First-principles data

Q: What does PET-OMAD-S (machine-learned potential) give for wurtzite SiGe in P63mc (+2.4% uniaxial strain along [11-20])?
A: The average volume per atom is 21.5 Å³ per atom.

Q: What does DFT (PBE) give for Co3NiTe4 in P2/m (cell parameters taken from Co3PdTe4)?
A: The average distance from each atom to its closest neighbor is 2.649 Å and the ⟨d⟩ from the Ni site to its 8 NNs is 2.712 Å.

Q: What does DFT-LDA give for ZrPt7Si5Ge3 in Pm?
A: The average DOS within approximately ±0.4 eV of the Fermi level is 0.321 states/eV per atom.

Task: estimate the DFT (PBEsol) result for CdSnO3 in C2/m (+2.4% biaxial strain in the (100) plane, other dimensions held).
Answer: effective mass of electrons 0.20 m₀

Q: What does SCAN give for NaLiGe2 in Imm2 (remark: doubtful: it includes the strain energy of another functional's geometry)?
A: The E_f is 0.06 eV per atom.

Q: What does HSEsol give for LuScO3 in P3m1?
A: The computed minimum direct band gap is 5.591 eV.

Q: What does DFT (PBE) give for HfTi3Si4 in Pmm2?
A: The average DOS within approximately ±0.2 eV of the Fermi level is 0.550 states/eV per atom.

Q: What does DFT (PBEsol) give for a sheet of As4Se4BrClI2 (+2.25% uniaxial strain along a shortest lattice vector)?
A: The in-plane transverse strain is -1.364 %.

Task: estimate the rVV10 result for SnZrS2Te2 in P-6m2.
Answer: computed energy gap 0.00 eV

Task: estimate the DFT-LDA result for CuSe in Cmcm (remark: doubtful: it includes the strain energy of another functional's geometry).
Answer: E_f -0.10 eV per atom
Experiment gives CuSe (Cmcm) a formation enthalpy of -36.8 kJ/mol (β, 298 K).

Q: What does DFT-LDA give for In2CTe in R3m?
A: The computed energy gap is 0.00 eV.

Q: What does EAM (force field) give for NiPtCuAl in F-43m?
A: The bulk elastic modulus is 151 GPa.

Task: estimate the RPBE result for hcp Cd.
Answer: product of resistivity and electron mean free path in the ab plane 9.977 10⁻¹⁶ Ω m² and bulk resistivity × MFP, c direction 10.77 10⁻¹⁶ Ω m²

Q: What does DFT-LDA give for Ge2V2Te5 in P-3m1?
A: The E_f is -0.07 eV per atom.

Q: What does r2SCAN0 give for Li4PCl in R-3m (under biaxial strain of +1% in the (0001) plane)?
A: The computed energy gap is 2.40 eV.

Q: What does HSE06@PBE give for an isolated sheet of Sn3S4Se2 (in-plane ε_xx = ε_yy = +1.5%)?
A: The computed minimum direct band gap is 1.837 eV.

Task: estimate the BLYP result for GaSb in R-3m (at 2 GPa) (remark: doubtful: it relaxed to a cell whose proportions differ from the given one's by over 8%).
Answer: computed energy gap 0.00 eV
In experiments on GaSb (sphalerite, F-43m) at ambient pressure, the band gap is 0.68 eV (298 K).

Q: What does LDA (VWN) give for PrLaAl2Si2 in Imm2?
A: The magnetic moment is 0.38 μB/atom.

Q: What does revPBE give for InBAsSb in R3m?
A: The average volume per atom is 24.1 Å³ per atom.

Task: estimate the PW91 result for Ba2Au3Sb3O8 in R32.
Answer: average DOS within approximately ±0.4 eV of the Fermi level 0.374 states/eV per atom

Q: What does r2SCAN meta-GGA give for antiferrodistortive SrTiO3 (remark: without LO-TO splitting)?
A: The ω_max(Γ) is 835 cm-1.
As measured, SrTiO3 (cubic perovskite, Pm-3m) has a highest zone-centre phonon of 546 cm⁻¹ (earlier experimental reports).

Task: estimate the MACE-MPA-0 (machine-learned potential) result for Pt6GeSi2 in P-6 (at 9 GPa).
Answer: average volume per atom 14.5 Å³ per atom

Q: What does PBE+D3(BJ) give for MgHgI4 in P-4m2 (under biaxial strain of +0.75% in the (001) plane)?
A: The computed energy gap is 1.73 eV.

Task: estimate the DFT (PBEsol) result for Zr2Te3 in R-3.
Answer: average volume per atom 27.1 Å³ per atom

Task: estimate the DFT (PBEsol) result for In2Ga2As3Bi in P3m1.
Answer: D_calc 6.048 g/cm^3, average distance from each atom to its closest neighbor 2.582 Å, length of lattice vector a 4.237 Å, cell length c 14.18 Å and ⟨d⟩ from the Bi site to its 4 NNs 2.798 Å

Q: What does RPBE give for Li4SrSe2I2 in P4/mmm (-1% strain applied along the [110] axis)?
A: The average volume per atom is 30.6 Å³ per atom.

Q: What does DFT (PBE) give for FePt3Ni2 in Pmmm?
A: The length of lattice vector a is 2.717 Å, the cell length b is 3.678 Å, the cell length c is 16.34 Å, the D_calc is 15.43 g/cm^3, the average distance from each atom to its closest neighbor is 2.649 Å and the d_min(Ni–first shell) is 2.645 Å.

Q: What does DFT (PBE) give for BaAlSiH in P3m1 (under biaxial strain of -0.8% in the (0001) plane) (remark: without LO-TO splitting)?
A: The ω_max(Γ) is 1260 cm-1.

Task: estimate the DFT (PBEsol) result for Sr2AlTaO6 in P4/mmm.
Answer: E_f -3.09 eV per atom

Task: estimate the DFT (PBE) result for TiWCo3Ni3 in Pmm2.
Answer: average volume per atom 11.7 Å³ per atom

Q: What does DFT (PBE) give for YBiAl2O6 in P-3m1?
A: The effective mass of electrons is 0.44 m₀.

Task: estimate the r2SCAN meta-GGA result for YScN2 in P4/mmm (remark: without LO-TO splitting).
Answer: ω_max(Γ) 535 cm-1